Computed values

KNO₂ [Imm2] by revPBE0 -> calculated Eg^dir 5.494 eV
W8Al3B [P422] by DFT (r2SCAN) -> near-Fermi-level density of states (DOS, window half-width ≈ 0.4 eV) 0.591 states/eV per atom
Rb₂CdSnBr₆ [R3] by DFT-PBEsol -> E_f -1.33 eV per atom
TlInSeCl₆ [I-4], under uniaxial strain of -2.4% in the [001] direction by DFT (r2SCAN) -> length of lattice vector a 7.072 Å, c lattice constant 9.676 Å, density 4.192 g/cc, average nearest-neighbor distance ⟨dNN⟩ 2.649 Å, distance from thallium to the closest atom in its first coordination shell 3.477 Å, longest Tl–neighbour distance in the first coordination sphere 3.536 Å
Y₃Zn₂In [P4/mmm] by hybrid DFT (HSE06) -> B0 61 GPa
AgHgAsO₄ [I-4] by hybrid DFT (HSE06) -> calculated band gap 1.66 eV
Hf₃AgCu₂ [P4/mmm] by DFT-PBEsol -> near-Fermi-level density of states (DOS, window half-width ≈ 0.2 eV) 1.267 states/eV per atom, isotropic shear modulus μ (Hill approximation) 21.65 GPa, E_VRH 61.66 GPa, elastic constant C11 143.7 GPa, elastic constant C12 127.9 GPa, elastic constant C13 134.0 GPa
AlSiO₃ [P-31m] by DFT-PBEsol -> mean electronic dielectric constant ε∞ 3.231, n_avg (long-wavelength limit, mean over directions) 1.797, birefringence (ne − no) -0.019
Ba₂GaNbO₆ [Fm-3m] by DFT (r2SCAN) -> static dielectric constant 32.9
rutile GeO₂, ε_biax = +1% in the (110) plane by rigid-ion Morse (force field) -> cell volume per atom 9.5 A^3/atom; vs experiment: unstrained GeO2 (P42/mnm): volume = 9.26 Å³/atom (diffraction)
FePdPt₂ [P4/mmm], under uniaxial strain of -1.5% in the [110] direction by PET-OMat-S (machine-learned potential) (remark: without LO-TO splitting) -> top zone-centre optical mode 205 cm^-1
AuPS₂ [Pm], ε_biax = +1% in the (100) plane by vdW-DF2 -> strain energy per atom 1.419 meV atom⁻¹, half-trace of the in-plane stress tensor (compression negative) 0.941 GPa
Sr₂Rh₃Zn [R-3m] by PET-MAD-S 1.6 (machine-learned potential) -> wavenumber of the lowest-lying optical phonon at the Brillouin zone centre (negative if imaginary) 92.34 cm^-1
YRh₃Al₂ [P6/mmm], with the lattice vectors of YCu₃Al₂ by DFT-PBEsol -> near-Fermi-level density of states (DOS, window half-width ≈ 0.2 eV) 0.612 states/eV per atom, intraband plasma frequency ωp (isotropic average) 5.327 eV, ab-plane unscreened plasma frequency 3.997 eV, free-carrier plasma energy in the c direction 7.292 eV, ρ0λ averaged over transport directions 9.522 10⁻¹⁶ Ω m², resistivity–mean free path product in the basal plane 13.73 10⁻¹⁶ Ω m²
In₂Al₃P₃As₂ [R3m] by PET-OMAD-S (machine-learned potential) -> cell volume per atom 23.3 A^3/atom
MgGa₂SnN₄ [I-42m] by DFT (r2SCAN) -> average electron effective mass 0.16 mₑ
Ba₂In [I4/mcm] by PET-MAD-S 1.6 (machine-learned potential) (remark: without LO-TO splitting) -> top zone-centre optical mode 87 cm^-1
W₃N [P6₃22] by MS-B86bl -> cell volume per atom 13.2 A^3/atom
NaInSe₂ [P-3m1], ε_biax = -1% in the (0001) plane by DFT (r2SCAN) (remark: without LO-TO splitting) -> top zone-centre optical mode 218 cm^-1
SrPb₄ [I4/mmm] by DFT (LDA) -> near-Fermi-level density of states (DOS, window half-width ≈ 0.2 eV) 0.408 states/eV per atom
tetragonal AgInS₂, +3% shear, axes [100] and [001] by hybrid DFT (HSE06) (remark: without LO-TO splitting) -> top zone-centre optical mode 331 cm^-1
AgCuAl₂O₄ [P-6m2], ε_biax = -1.2% in the (0001) plane by DFT (r2SCAN) -> (0001) out-of-plane strain 0.337 %
anti-CdI2-type Ti₂O, under uniaxial strain of +2% in the [1-100] direction by DFT (r2SCAN) -> near-Fermi-level density of states (DOS, window half-width ≈ 0.2 eV) 0.324 states/eV per atom, average electron speed at the Fermi level 4.179 10⁵ m/s, strain energy per atom 4.284 meV atom⁻¹, stress along the uniaxial loading direction (positive for tension) 5.708 GPa
ScGa [Cmcm] by hybrid DFT (HSE06) -> wavenumber of the lowest-lying optical phonon at the Brillouin zone centre (negative if imaginary) 101.9 cm^-1